formula  symmetry  case  theory  remark  result  experimental value
Zn6MgS7  R3m  -  DFT-PBEsol  -  E_f -0.91 eV atom⁻¹  -
Sn5GeSi3C3  P31m  -  PBEsol+D3  doubtful: it includes the strain energy of another functional's geometry  mixing energy relative to Ge2SiC and Sn2SiC in the P3m1 structure 53.09 meV atom⁻¹  -
AlCaSr2  P4/mmm  -  DFT-HSE06  doubtful: it includes the strain energy of another functional's geometry  E_f -0.07 eV atom⁻¹  -
hexagonal ErSi2  -  -  DFT-r2SCAN  not the ground state  density of states within about 0.2 eV of the Fermi energy 1.593 states/eV per atom; average electron speed at the Fermi level 2.615 10⁵ m/s; spin polarization near EF -66.21 %; largest local spin magnetic moment μ_spin 2.713 Bohr magnetons  -
Pt2Ge2TeS  P21  at 5 GPa  DFT-r2SCAN  -  average volume per atom 18.4 Å³/atom  -
Ba2ZrSnO6  P4/mmm  -  DFT-PBEsol  doubtful  directional harmonic mean hole mass ⟨1/mh*⟩⁻¹ 1.338 m₀  -
Hf3TaS6TeSe  Cm  -  DFT (LDA)  doubtful: it includes the strain energy of another functional's geometry  E_f -1.38 eV atom⁻¹  -
SnHgCs2S4  C2  -  AK13  -  average ε∞ 3.878; static refractive index n(0) averaged over directions 1.969  -
Pt4S2Se5Te  P3m1  (0001)-plane biaxial strain: +1%  sX-LDA  -  density of states within about 0.4 eV of the Fermi energy 0.240 states/eV per atom  -
RhMnCaP2  I-4m2  under uniaxial strain of +1% in the [100] direction  DFT-PBEsol  -  lowest ω_opt(Γ) (< 0 if imaginary) 179.2 cm-1  -
Mg3BN3  P4/mmm  under uniaxial strain of -1.2% in the [001] direction  PET-OMat-S (machine-learned potential)  -  E(ε) − E(0) 1.041 meV atom⁻¹; longitudinal stress in uniaxial tension (+) or compression (−) -2.553 GPa  -
Sc3Te2Se  P-3m1  -4.5% [0001] uniaxial strain, lateral dimensions fixed  DFT-HSE06  without LO-TO splitting  top zone-centre optical mode 261 cm-1  -
Cr7Mo  I4/mmm  (001)-plane biaxial strain: -1%  DFT-HSE06  -  lowest ω_opt(Γ) (< 0 if imaginary) 23.87 cm-1  -
FeVSb  P63/mmc  under uniaxial strain of +3% in the [1-100] direction  DFT-r2SCAN  doubtful: the cells may be in different spin or electronic states, so their differences needn't come from the stated change  magnetization M 1.22 μB per atom  -
2H-AlCuO2  P63/mmc  (10-10)-plane biaxial strain: +1.6%  optB88-vdW  -  average volume per atom 10.4 Å³/atom  unstrained AlCuO2 (P63/mmc): volume 9.99 Å³/atom (diffraction)
Cu2ScBaGe2  P-3m1  -  DFT-PBEsol  -  stiffness matrix element C33 116.8 GPa; stiffness matrix element C44 36.92 GPa; free-carrier plasma energy averaged over all directions 3.227 eV; basal-plane Drude plasma energy ħω_p 3.519 eV; free-carrier plasma energy in the c direction 2.545 eV; bulk resistivity × MFP, directional mean 23.67 10⁻¹⁶ Ω m²  -
GaHg2Ag  R3m  -  DFT-r2SCAN  -  lowest ω_opt(Γ) (< 0 if imaginary) 29.22 cm-1  -
CoHf2P  Amm2  -  DFT-PBEsol  -  lowest ω_opt(Γ) (< 0 if imaginary) 120.4 cm-1  -
CdPbSTe  R3m  -  DFT-r2SCAN  -  electron effective mass 0.17 m₀  -
NbHfSi  Ima2  -  DFT-r2SCAN  -  density ρ 9.577 g/cm3; average nearest-neighbor distance 2.662 Å; cell parameter a 5.156 Å; unit cell dimension b 6.359 Å; length of lattice vector c 6.335 Å; avg. NN distance at the Nb site (4 neighbors) 2.699 Å  -
Fe2Pd  Cmmm  -  MACE-MPA-0 (machine-learned potential)  -  G_VRH 49.29 GPa; aggregate Young's modulus Y (VRH) 133.4 GPa; Poisson's ratio (Hill) 0.353; polycrystalline longitudinal sound velocity 4.899 km/s; polycrystalline shear wave velocity 2.333 km/s; elastic-constant Debye temperature TD 329.5 K  -
Al2Ag2SSe3  C2  under uniaxial strain of +3.6% in the [100] direction  DFT-r2SCAN  -  theoretical minimum direct energy gap 1.888 eV  -
TiTaWAl  P4mm  -  DFT-HSE06  -  theoretical bandgap energy 0.00 eV  -
Hg2NiCo  P4/mmm  -  r2SCAN+rVV10  not the ground state  density of states within about 0.2 eV of the Fermi energy 0.488 states/eV per atom; average electron speed at the Fermi level 5.503 10⁵ m/s; spin polarization near EF -11.14 %; largest local spin magnetic moment μ_spin 1.825 Bohr magnetons  -